DFT results

crystal  symmetry  system  method  remark  calculated minimum direct energy gap [eV]  lab value
Ruddlesden-Popper Ca3Ti2O7  -  -  PBEsol  -  2.591  band gap = 3.94 eV (single crystal, 300 K, optical absorption)
Hg2MgSeTe2  P3m1, No. 156  same cell size and shape as Hg2CdSeTe2  r2SCAN  doubtful  0.173  -
stannite Cu2ZnGeSe4  -  at a pressure of 0.5 GPa  r2SCAN  doubtful: the gap is so narrow that the bands may be crossed or inverted  0.112  Cu2ZnGeSe4 (I-4) at ambient pressure: band gap = 1.38 eV (powder, diffuse reflectance)
Li8Ba2Bi3Sb  Pm, No. 6  -  HSE06  -  0.890  -